Calculated properties

crystal & space group & case & functional & remark & average volume per atom [Å³ per atom] & experimental value \\
\hline
AlBaCuH$_{6}$ & F$\bar{4}$3m & - & PET-MAD-S 1.6 (machine-learned potential) & - & 12 & - \\
θ-Al2O3 & C2/m & - & DFT-r2SCAN & - & 9 & volume = 9.37 Å³/atom (diffraction) \\
FeMnO$_{3}$ & P2$_{1}$/m & under an applied pressure of 4 GPa & MACE-MPA-0 (machine-learned potential) & - & 11 & - \\
GePt$_{2}$Se$_{2}$Sn & P2$_{1}$ & - & DFT-PBEsol & - & 19 & - \\
Hf$_{3}$O$_{8}$Zr & P$\bar{4}$m2 & - & DFT-r2SCAN & - & 11 & - \\
CaGe$_{2}$Te$_{3}$ & Immm & - & MACE-MPA-0 (machine-learned potential) & - & 29 & - \\
SrAuIn2Ge & I4mm & - & DFT-r2SCAN & - & 25 & - \\
Cd$_{4}$GeO$_{8}$Si & P2/m & (010) plane strained biaxially by +1.6% & DFT-r2SCAN & - & 11 & - \\
Rb2LiCdF6 & Fm-3m & +0.5% biaxial strain in the (001) plane & DFT-r2SCAN & - & 15 & - \\
AuF$_{6}$V & R$\bar{3}$ & under uniaxial strain of +3% in the [0001] direction & DFT-r2SCAN & - & 14 & - \\
Cu2CdSnS2Se2 & P1 & P1 order with 50% unlike pairs & DFT-r2SCAN & - & 23 & - \\
cinnabar (mercury(II) sulfide) & - & under an applied pressure of 0.5 GPa & HSE06+D3 & - & 25 & HgS (P3221) at ambient pressure: volume = 23.55 Å³/atom (diffraction) \\
PtCu3 & Pm-3m & - & DFT (LDA) & - & 12 & - \\
AgNi & Pmma & - & HISS & doubtful: the cell isn't fully relaxed & 15 & - \\
AlB2-type zirconium boride & P6/mmm & under uniaxial strain of -1% in the [1$\bar{1}$00] direction & DFT-r2SCAN & - & 10 & unstrained ZrB2 (P6/mmm): volume = 10.18 Å³/atom (diffraction) \\
BaMg$_{3}$O$_{6}$Sr$_{2}$ & C2 & - & rigid-ion Morse (force field) & - & 16 & - \\
Ba$_{7}$N$_{2}$Sb$_{3}$ & I4/mmm & - & DFT-PBEsol & - & 34 & - \\
Pb2MgSbBi & Cmc21 & - & DFT-r2SCAN & - & 32 & - \\
GeHf$_{2}$ & I4/mcm & under uniaxial strain of +1.5% in the [110] direction & DFT-PBEsol & - & 19 & - \\
As$_{3}$Ga$_{7}$NP$_{3}$ & R3m & - & MACE-MPA-0 (machine-learned potential) & - & 21 & - \\
AgAuIn2Te4 & I-42m & - & DFT-r2SCAN & - & 34 & - \\
chromium monoselenide (CrSe) & Cmcm & - & DFT-PBEsol & - & 17 & CrSe (P63/mmc): volume = 17.69 Å³/atom (diffraction) \\
Co$_{8}$Mn$_{4}$Ta$_{3}$V & Pm$\bar{3}$m & (111) plane strained biaxially by +0.5% & CHGNet 0.3.0 (machine-learned potential) & - & 13 & - \\
C$_{28}$H$_{32}$CdO$_{9}$ & C2 & - & r2SCAN+D3(BJ) & doubtful: the cell isn't fully relaxed & 9 & volume = 9.73 Å³/atom (295 K, diffraction) \\
Rb2CaCl2Br2 & I4/mmm & - & SevenNet-l3i5 (machine-learned potential) & - & 37 & - \\
AuPd$_{3}$ & Cmmm & under an applied pressure of 3 GPa & MACE-MPA-0 (machine-learned potential) & - & 16 & - \\
Al$_{5}$NiTiW & P2 & under uniaxial strain of -1.5% in the [010] direction & DFT-r2SCAN & - & 14 & - \\
IO$_{6}$SrTl & P312 & - & DFT-HSE06 & - & 15 & - \\
Hf6CoS2 & P-62m & - & DFT (LDA) & - & 17 & - \\
CaGeO$_{7}$SiZr & P1 & - & rigid-ion Morse (force field) & - & 13 & - \\
Al$_{3}$In$_{5}$PSb$_{7}$ & Pmm2 & - & DFT-PBEsol & - & 31 & - \\
GaTi$_{2}$ & Cmcm & - & PET-OMat-S (machine-learned potential) & - & 16 & GaTi2 (P63/mmc): volume = 16.15 Å³/atom (diffraction) \\